{"compound": "NbMo4", "space_group": "I4/m", "method": "SevenNet-0 (machine-learned potential)", "Voigt–Reuss–Hill shear modulus [GPa]": 32.27, "VRH-averaged elastic modulus E [GPa]": 92.49, "C11 [GPa]": 273.4, "C12 [GPa]": 206.4, "C13 [GPa]": 205.8, "C33 [GPa]": 294.2}
{"compound": "IrPtSi2", "space_group": "P21/c", "system": "2:2 superlattice", "method": "HSEsol", "atomic volume [A^3/atom]": 14.2}
{"compound": "ordered Ba0.5Ca0.5Se0.25S0.25Te0.5", "space_group": "Pm", "system": "1:1 superlattice", "method": "PET-OMAD-S (machine-learned potential)", "bulk modulus [GPa]": 40}
{"compound": "FePd2Ag", "space_group": "P4/mmm", "method": "PBEsol", "density ρ [g/cm3]": 10.88, "mean nearest-neighbor separation [Å]": 2.638, "unit cell dimension a [Å]": 2.764, "lattice parameter c [Å]": 7.525, "mean bond length at the Ag site for 12-fold coordination [Å]": 2.812}
{"compound": "FePdNi4", "space_group": "P-3m1", "system": "1:1 superlattice", "method": "LDA", "calculated VBM–CBM gap [eV]": 0.00}
{"compound": "Ba2Pt2InSnGe4", "space_group": "P4mm", "system": "1:1 superlattice", "method": "PET-MAD-S 1.6 (machine-learned potential)", "atomic volume [A^3/atom]": 23.5}
{"compound": "ordered Ba0.5Sr0.5Ag2Al", "space_group": "Amm2", "system": "1:1 superlattice", "method": "mBEEF", "remark": "doubtful: it includes the strain energy of another functional's geometry", "ΔEf [eV atom⁻¹]": -0.30}
{"compound": "Ga3P2As", "space_group": "I-4m2", "method": "GFN1-xTB (tight binding)", "atomic volume [A^3/atom]": 23.0}
{"compound": "A-type Y2O3", "space_group": "P-3m1", "method": "HSE06", "atomic volume [A^3/atom]": 13.4, "measured": "Y2O3 (Ia-3): volume 14.87 Å³/atom (diffraction)"}
{"compound": "Ta2SnMoS6Se2", "space_group": "Pm", "system": "2:2 superlattice", "method": "r2SCAN+rVV10", "density of states within about 0.4 eV of the Fermi energy [states/eV per atom]": 0.389}
{"compound": "TiIrRh", "space_group": "P2/c", "system": "2:2 superlattice", "method": "HSE06", "calculated VBM–CBM gap [eV]": 0.00}
{"compound": "Co3Ni", "space_group": "C2/m", "method": "PBEsol", "ΔEf [eV atom⁻¹]": 0.01}
{"compound": "ordered CdSi0.5Ge0.5N2", "space_group": "I-4", "system": "1:1 superlattice", "method": "RS-DDH", "calculated VBM–CBM gap [eV]": 2.62}
{"compound": "gallium(III) telluride", "space_group": "I41md", "method": "HSE06", "ΔEf [eV atom⁻¹]": -0.41, "measured": "Ga2Te3 (α, F-43m): formation enthalpy -239 kJ/mol, or -0.495 eV/atom"}
{"compound": "tetragonal rutile vanadium dioxide", "method": "HSE06", "net spin moment [Bohr magnetons per atom]": 0.33}
{"compound": "Nb3Ta2Mo2", "space_group": "R-3m", "method": "HSE06", "calculated VBM–CBM gap [eV]": 0.00}
{"compound": "FeIr3", "space_group": "Pm-3m", "method": "PBEsol", "remark": "not the ground state; doubtful", "atomic volume [A^3/atom]": 13.1}
{"compound": "PdCd2Cu2Au2", "space_group": "Pmm2", "system": "1:1 superlattice", "method": "rSCAN", "remark": "doubtful: it includes the strain energy of another functional's geometry", "ΔEf [eV atom⁻¹]": -0.08}
{"compound": "Zn2SiGeP4", "space_group": "Pc", "system": "2 + 2 superlattice", "method": "r2SCAN", "ΔEf [eV atom⁻¹]": -0.23}
{"compound": "W2Co5Ir5", "space_group": "Pmmm", "system": "1:1 superlattice", "method": "r2SCAN", "remark": "doubtful: it includes the strain energy of another functional's geometry", "ΔEf [eV atom⁻¹]": -0.01}
{"compound": "ordered CoVSe1.5S1.5", "space_group": "Pm", "system": "1:1 superlattice", "method": "optPBE-vdW", "ΔEf [eV atom⁻¹]": -0.67}
{"compound": "hexagonal WC", "space_group": "P-6m2", "method": "PBEsol", "calculated VBM–CBM gap [eV]": 0.00, "measured": "band gap 0 eV (a metal, no gap)"}
{"compound": "BaSrCu2Si4", "space_group": "Amm2", "system": "1 + 1 superlattice", "method": "HSE06", "atomic volume [A^3/atom]": 20.3}
{"compound": "ordered Hg0.5Cd0.5S0.5Te0.25Se0.25", "space_group": "R3m", "system": "1:1 superlattice", "method": "MACE-MPA-0 (machine-learned potential)", "C44 [GPa]": 11.03, "highest phonon frequency at q = 0 for the cell used in the calculation [cm⁻¹]": 246.8, "Poisson's ratio (Hill)": 0.355, "isotropic aggregate VP [km s⁻¹]": 3.053, "aggregate shear-wave velocity VS [km s⁻¹]": 1.448, "Debye characteristic temperature from elastic data [K]": 155.7}